First-principles data

Calculations on calcium dicarbide-I with RPBE yield a V/N of 16.9 Å3/atom. Experimentally, CaC2 (P-1) has a volume of 16.32 Å³/atom (diffraction). Calculations on PbF2 (plumbous fluoride) [Fm-3m] with DFT (PBEsol) yield a V/N of 17.0 Å3/atom. Experiment gives it a volume of 17.46 Å³/atom (diffraction). Calculations on AlCWZr [P-6m2] with DFT (PBEsol) yield a V/N of 14.7 Å3/atom. With DFT (PBEsol), we obtain for hcp lutecium a V/N of 27.5 Å3/atom. Measurements on Lu (P63/mmc) find a volume of 29.69 Å³/atom (diffraction). With DFT (LDA), we obtain for 2H-carborundum (+1.2% strain applied along the [0001] axis) a V/N of 10.2 Å3/atom. When unstrained SiC (P63mc) is measured, the volume is 10.34 Å³/atom (diffraction). With DFT (LDA), we obtain for AlBP2 [R3m] (+2% uniaxial strain along [11-20]) a V/N of 15.9 Å3/atom. With DFT (r2SCAN), we obtain for KLiS [P4/nmm] a V/N of 21.5 Å3/atom. Calculations on AlAsBN [R3m] (+2.4% isotropic strain within the (10-10) plane) with LAK yield a V/N of 13.1 Å3/atom. With DFT (PBE), we obtain for rock-salt calcium monoselenide a V/N of 26.5 Å3/atom. With DFT (PBEsol), we obtain for NiAgAl [I4mm] a V/N of 13.6 Å3/atom. With DFT (r2SCAN), we obtain for rock-salt lithium chloride [Fm-3m] a V/N of 16.8 Å3/atom. Measurements on LiCl (Fm-3m) find a volume of 17.00 Å³/atom (diffraction). With DFT (PBE), we obtain for α-diplatinum silicide (at 3 GPa) a V/N of 15.7 Å3/atom. In experiments on Pt2Si (I4/mmm) at ambient pressure, the volume is 15.49 Å³/atom (diffraction). With MACE-MPA-0 (machine-learned potential), we obtain for C2NbTa [P-6m2] a V/N of 11.7 Å3/atom. With PET-OMAD-S (machine-learned potential), we obtain for CaIrSi3 [I4mm] a V/N of 17.1 Å3/atom. With MS2, we obtain for C3GeSi4 [P-43m] a V/N of 12.7 Å3/atom. Calculations on wurtzite gallium mononitride [P63mc] with r2SCAN+D3(BJ) yield a V/N of 11.6 Å3/atom. Experimentally, it has a volume of 11.52 Å³/atom (diffraction). Calculations on LiCuO2 [C2/m] with PBEsol+U yield a V/N of 9.0 Å3/atom. With rSCAN, we obtain for α-aluminium (at 12 GPa) a V/N of 14.4 Å3/atom. In the lab, Al (Fm-3m) at ambient pressure shows a volume of 16.60 Å³/atom (diffraction). Calculations on HfRh3 [Pm-3m] (-1.2% isotropic strain within the (001) plane) with DFT (r2SCAN) yield a V/N of 14.8 Å3/atom. As measured, unstrained HfRh3 (Pm-3m) has a volume of 14.96 Å³/atom (diffraction). Calculations on GaGeHSr [P3m1] with PET-MAD-S 1.6 (machine-learned potential) yield a V/N of 19.2 Å3/atom. Calculations on L12 Ir3Zr with PET-MAD-S 1.6 (machine-learned potential) yield a V/N of 15.5 Å3/atom. In experiments on Ir3Zr (Pm-3m), the volume is 15.29 Å³/atom (diffraction). Calculations on Y2C (yttrium hypocarbide) [R-3m] with DFT (r2SCAN) yield a V/N of 23.2 Å3/atom. Measurements on it find a volume of 22.71 Å³/atom (diffraction). With PET-OMAD-S (machine-learned potential), we obtain for face-centered cubic elemental lithium a V/N of 20.2 Å3/atom. As measured, it has a volume of 21.35 Å³/atom (diffraction). With revPBE, we obtain for nickeline (nickel monoarsenide) [P63/mmc] (+1% isotropic strain within the (0001) plane) a V/N of 15.2 Å3/atom. In the lab, unstrained NiAs (P63/mmc) shows a volume of 14.07 Å³/atom (diffraction). Calculations on NNaOSi [R3m] with DFT (PBEsol) yield a V/N of 16.2 Å3/atom. With DFT (r2SCAN), we obtain for Au2K [P6/mmm] a V/N of 27.9 Å3/atom. In the lab, Au2K (P63/mmc) shows a volume of 22.34 Å³/atom (diffraction). With DFT (PBEsol), we obtain for Cu3Pt [Pm-3m] (at 3 GPa) a V/N of 12.2 Å3/atom. Calculations on fluorite-type lanthanum dihydride (+1% isotropic strain within the (001) plane) with DFT (LDA) yield a V/N of 14.4 Å3/atom. Measurements on unstrained LaH2 (Fm-3m) find a volume of 15.00 Å³/atom (diffraction). Calculations on CsCl-type ruthenium monosilicide [Pm-3m] with DFT (PBEsol) yield a V/N of 12.3 Å3/atom. Calculations on Hf2Pd [I4/mmm] (+0.5% isotropic strain within the (001) plane) with DFT (PBEsol) yield a V/N of 18.9 Å3/atom. Measurements on unstrained Hf2Pd (I4/mmm) find a volume of 19.48 Å³/atom (diffraction). With PBE+D3, we obtain for oldhamite (calcium monosulfide) a V/N of 22.7 Å3/atom. When it is measured, the volume is 23.03 Å³/atom (diffraction). Calculations on NTiZr [P4/nmm] with SevenNet-l3i5 (machine-learned potential) yield a V/N of 14.4 Å3/atom.